Computed values

Within r²SCAN+rVV10, GaLa₃Te₂ (Fddd, orthorhombic) is found to have an average volume per atom of 33 Å³/atom. Ga₂GeO₅ (Cmcm, orthorhombic) was studied in hybrid DFT (HSE06), where its average volume per atom equals 11 Å³/atom. Within HSE06+D3, Ba₁₂Ga₃O₅ (Ia3̄d, cubic) is found to have an average volume per atom of 32 Å³/atom. CuSbS (Pnma) was studied in r²SCAN+rVV10, where its average volume per atom equals 22 Å³/atom. Within r²SCANh, Mg₁₆N₂₄Ta₇V (Pm, monoclinic) (NSP calculation) is found to have an average volume per atom of 13 Å³/atom. Within DFT (r2SCAN), Ag₄LaMg (Cmmm, orthorhombic) is found to have an average volume per atom of 22 Å³/atom. Within DFT (r2SCAN), NO₁₄Ru₁₄Zr₄₂ (P1, triclinic) (NSP calculation) is found to have an average volume per atom of 17 Å³/atom. Within r²SCAN+rVV10, grumiplucite (Bi₂HgS₄) is found to have an average volume per atom of 25 Å³/atom. As measured, it has a volume of 25.32 Å³/atom (diffraction). Ca3Al2O6 (R-3) was studied in hybrid DFT (HSE06), where its average volume per atom equals 14 Å³/atom. Experimentally, Ca3Al2O6 (Pm-3m) has a volume of 13.43 Å³/atom (diffraction). Within r²SCAN+rVV10, BCo₂Zn (C2/m, monoclinic) is found to have an average volume per atom of 10 Å³/atom. SrGa2Se4 (Cccm) was studied in r²SCAN+rVV10, where its average volume per atom equals 27 Å³/atom. Within r²SCAN+rVV10, B₂O₉S₂ (C2, monoclinic) is found to have an average volume per atom of 10 Å³/atom. In₃MgZr₅ (P6₃/mcm, hexagonal) was studied in DFT (r2SCAN), where its average volume per atom equals 22 Å³/atom. Within DFT (r2SCAN), Bi₅Sr₃ (Fdd2, orthorhombic) is found to have an average volume per atom of 36 Å³/atom. LaNiSb (P6₃/mmc, hexagonal) was studied in DFT (r2SCAN), where its average volume per atom equals 24 Å³/atom. GeSe₃Si (P2₁/c, monoclinic) was studied in HSE06+D3, where its average volume per atom equals 25 Å³/atom. Within DFT (r2SCAN), AlV₄W₃ (R3m, rhombohedral) is found to have an average volume per atom of 14 Å³/atom. AsO₄V (Pbcn, orthorhombic) was studied in DFT (r2SCAN), where its average volume per atom equals 13 Å³/atom. N₂O₁₁Sr₂Ti₆ (Cm, monoclinic) was studied in DFT (r2SCAN), where its average volume per atom equals 12 Å³/atom. Within DFT (r2SCAN), Cu₂In₂S₃Te (C2, monoclinic) is found to have an average volume per atom of 23 Å³/atom. BaI₆Sr₂ (C2/c, monoclinic) was studied in DFT (r2SCAN), where its average volume per atom equals 47 Å³/atom. Within r²SCAN+rVV10, GaPS₂Se₂ (P222, orthorhombic) is found to have an average volume per atom of 27 Å³/atom. Cr₂KLaO₈ (P2₁/c, monoclinic) was studied in hybrid DFT (HSE06), where its average volume per atom equals 15 Å³/atom. Experimentally, it has a volume of 15.01 Å³/atom (diffraction). Within hybrid DFT (HSE06), orthorhombic perovskite strontium plumbate is found to have an average volume per atom of 15 Å³/atom. As measured, it has a volume of 14.54 Å³/atom (diffraction). Within DFT (r2SCAN), Mn6RhPt (P4/mmm) is found to have an average volume per atom of 14 Å³/atom. Within optB88-vdW, tetradymite-type Bi2Te2Se (R-3m) is found to have an average volume per atom of 34 Å³/atom. Ag₃Bi₄Dy₃ (I4̄3d, cubic) was studied in DFT (r2SCAN), where its average volume per atom equals 26 Å³/atom. N₃TiZr₂ (Immm, orthorhombic) was studied in DFT (r2SCAN), where its average volume per atom equals 11 Å³/atom. ordered Mg₁.₅Hg₀.₅Ag (P3̄m1, trigonal) was studied in r²SCAN+rVV10, where its average volume per atom equals 18 Å³/atom. Zr4Cu3 (I4/mmm) was studied in DFT (r2SCAN), where its average volume per atom equals 18 Å³/atom. hexagonal perovskite Ba₅O₁₅Ta₄ was studied in DFT (r2SCAN), where its average volume per atom equals 14 Å³/atom. Measurements on it find a volume of 14.29 Å³/atom (298 K, diffraction). TlScS2 (P63/mmc) was studied in DFT (r2SCAN), where its average volume per atom equals 23 Å³/atom.